MACE-MPA-0 (machine-learned potential) predicts that a neutral V_O center (4-fold site) in STO (SrTiO₃) in P4mm (40-atom simulation cell, with respect to the elemental phases) has a defect formation energy of 4.7 eV. GGA-PBE predicts that the (11-20) surface of Cd3Se2Te in P3m1 (6.7 Å film) has a calculated smallest direct gap of 1.415 eV. HSE06@PBE predicts that a sheet of Sn2SSe in P21/m (2 layers) has a calculated band gap of 1.1 eV. PBE+D3(BJ) predicts that a Bi_Se center in Zn₂SSe in R3m (on 1 of 7 sublattice sites) (remark: doubtful: the moment doesn't fit the electron count, so bands are partly filled on this k-mesh) has a net spin magnetisation per cell of 0.781 μB and a highest spin moment of any atom of 0.192 μB. r2SCAN+rVV10 predicts that an As_Si center (site 4 of 4) in W₃MoSi₈ in P2/m (on 1 of 16 sublattice sites) (remark: doubtful: it includes the strain energy of another functional's geometry) has a ΔE_sub of 1.4 eV. rev-vdW-DF2 predicts that lithium aluminide (LiAl) in I4₁/amd (-0.75% biaxial strain in the (001) plane) (remark: doubtful: the k-mesh, or the interpolation on it, may be too coarse) has a density of states within about 0.4 eV of the Fermi energy of 0.150 states/eV per atom. MACE-MPA-0+D3(BJ) (machine-learned potential) gives Sb₄SeTe₅ in P2/m a lowest optical-branch frequency at the BZ center (negative for an imaginary mode) of 51.26 cm-1. LAK predicts that a (112̄0) slab of In₂GaAl₂P₅ in R3m (t_film = 6.0 Å) has an EA of 4.7 eV. PET-OMAD-S (machine-learned potential) gives Cd₄Se₂TeS in Pm a mean atomic volume of 29 Å³/atom. PBE+D3(BJ) predicts that a 2D sheet of BiSb₃Se₃Te₃ in Cm (thickness 1 layer) has a mean NN distance of 2.860 Å, a distance between the outermost atomic planes of 7.440 Å, a lattice constant a of 4.152 Å and a cell parameter along the b axis of 7.191 Å. rSCAN gives a (100) slab of AlGa₂P₃ in Cmc2₁ (t_film = 17.5 Å) (remark: doubtful: it includes the strain energy of another functional's geometry) a surface formation energy of 0.8 J m-2. GGA-PBE gives the (010) surface of Ti2CN in Pmmn (8.5 Å film) (remark: doubtful: it includes the strain energy of another functional's geometry) a surface formation energy of 1.3 J m-2. PBE+D3 gives a 2D sheet of In₃Te₄ in R3̄m (thickness 1 layer) a density of states within about 0.2 eV of the Fermi energy of 0.195 states/eV per atom. r²SCAN gives lithium niobite (LiNbO₂) in P6₃/mmc a mean atomic volume of 10 Å³/atom. Experimentally, it has a volume of 9.66 Å³/atom (diffraction). HSE06 predicts that a (110) slab of cubic indium(III) arsenide in F4̄3m (t_film = 12.9 Å) has an EA of 4.0 eV. Experimentally, the (110) surface of InAs (F-43m) has an electron affinity of 4.9 eV (single crystal, (110) face, photoelectric threshold minus gap). GGA-PBE predicts that a neutral V_S center (site 4 of 4) in CsSb₂S₄ in P1̄ (28-atom simulation cell) has a calculated maximum bandgap in the neighbourhood of the Fermi energy of 1.331 eV and a calculated HOMO-LUMO gap of 1.331 eV. Measurements on undoped CsSb2S4 (P-1) find a band gap of 2.05 eV (experimental gap quoted from McCarthy and Kanatzidis). rev-vdW-DF2 gives a 2D sheet of alpha-tin monoselenide (2L) a calculated smallest direct gap of 0.956 eV. In the lab, bulk SnSe (orthorhombic, Pnma) shows a smallest direct gap of 1.2 eV (300 K). GGA-PBE predicts that CdHgSSe in R3m has an enthalpy of formation of -0.4 eV per atom. r²SCAN gives a Ti_W center in W₂MoN₃ in P6̄m2 (on 1 of 8 sublattice sites) a density of states within about 0.4 eV of the Fermi energy of 0.400 states/eV per atom. r2SCAN+rVV10 predicts that a 2D sheet of r-boron nitride (4L) (remark: doubtful) has an ionization potential (IP) of 6.1 eV. LDA gives Hf₄TiSe₁₀ in C2/m a density of states within about 0.4 eV of the Fermi energy of 0.184 states/eV per atom. rev-vdW-DF2 gives MgPb₃O₄ in P4mm a lattice constant a of 4.016 Å and a lattice parameter c of 9.286 Å. vdW-DF-C09 gives the (100) surface of Ga2AlAs2Sb in Pmn21 (4.1 Å film) (remark: doubtful: it includes the strain energy of another functional's geometry) a surface formation energy of 0.7 J m-2. HSE06 gives a neutral V_N center in B₂NAs in P4̄m2 (32-atom simulation cell) a calculated maximum bandgap in the neighbourhood of the Fermi energy of 0.594 eV, a calculated HOMO-LUMO gap of 0.000 eV, a net spin magnetisation per cell of 1 μB and a highest spin moment of any atom of 0.092 μB.